TlAt (space group Fm3̄m); PBEsol+SOC; atomic volume: 42 Å³ per atom
B20 NiSi (space group P2₁3), -3% equibiaxial strain in (001); MACE-MPA-0 (machine-learned potential) (remark: without LO-TO splitting); top zone-centre optical mode: 392 cm⁻¹; vs measured: NiSi (Pnma): highest zone-centre phonon = 398 cm⁻¹ (film, Raman scattering at room temperature)